Calculated properties

CaMgF4 [C2/c] / r2SCAN / mean Bader basin volume (Ca) 11.2 Å³ / mean Bader basin volume (Mg) 4.7 Å³ / mean Bader basin volume (F) 14.4 Å³
CsLaCdS3 [Cmcm] / r2SCAN+rVV10 / mean Bader charge (Cs) 0.83 e / mean Bader charge (La) 1.92 e / mean Bader charge (Cd) 0.78 e / mean Bader charge (S) -1.17 e
Li2BeSiTe4 [I-4] / r2SCAN+rVV10 / elastic constant (C16) -0.8 GPa
Ba3Pd4Bi2Sb2 [P-3m1] / r2SCAN+rVV10 / electrons per atom (filled shells, Bi 6p) 3.6 / band centre from the Fermi level (filled shells, Bi 6p) -2.83 eV / electrons per atom (filled shells, Sb 5s) 1.7 / band centre from the Fermi level (filled shells, Sb 5s) -9.01 eV / electrons per atom (filled shells, Sb 5p) 4.2 / band centre from the Fermi level (filled shells, Sb 5p) -2.09 eV
Li6CuB4O10 [P-1] / r2SCAN+U / volume 9.3 Å³/atom [experiment: Li6CuB4O10 (P1): volume 9.40 Å³/atom (153 K, diffraction)]
CaLaMnRuO6 [Pc] / r2SCAN+U / nearest neighbours (Ru–O) 1.96 Å / nearest neighbours (Mn–O) 2.09 Å / nearest neighbours (Ca–O) 2.34 Å / nearest neighbours (La–O) 2.38 Å
NH4Zn(HPO4)(H2PO4) [P21/c] / HSE06 / calculated least direct gap 6.73 eV / calculated band gap with spin-orbit coupling 6.70 eV
CsNaOs2O8 [P-3m1] / HSE06 / calculated least direct gap 1.55 eV